Simulation summary

When Ba2SrTi3O9 (P3m1) is calculated with PBE, the average volume per atom is 13.1 Å³/atom. We ran LDA on BiAs3Se2Te4 (R3m, rhombohedral) (remark: doubtful: it includes the strain energy of another functional's geometry) and found that its E_f is -0.10 eV atom⁻¹. When rhombohedral LaGaO3 (-0.75% uniaxial deformation along [0001]) is calculated with PBE, the mean strain normal to the load axis is 0.171 %. We ran SevenNet-l3i5+D3(BJ) (machine-learned potential) on InTe (P-6m2, hexagonal) and found that its average volume per atom is 34.9 Å³/atom. Measurements on InTe (Fm-3m) find a volume of 29.22 Å³/atom (diffraction). When HfNbSe4 (P-4m2) is calculated with PBEsol, the average volume per atom is 21.9 Å³/atom. When Pd5CuSn6 (P-3m1, trigonal) is calculated with PBE, the E_f is -0.42 eV atom⁻¹. When Y3Sc3FeSb2 (Amm2, orthorhombic) is calculated with PET-OMat-S (machine-learned potential), the average volume per atom is 24.5 Å³/atom. When VMoBr6 (P-31m) is calculated with r2SCAN+rVV10, the net magnetic moment μ is 0.62 μB per atom.